At the DFT-HSE06 level, Mn3O6Te (R-3) shows a volume of 12.1 Å3/atom. When Mn3O6Te (R-3) is measured, the volume is 12.11 Å³/atom (293 K, diffraction).
According to r2SCAN+rVV10, Ge3Te4 (R-3m) (without spin polarization) has a volume of 27.2 Å3/atom.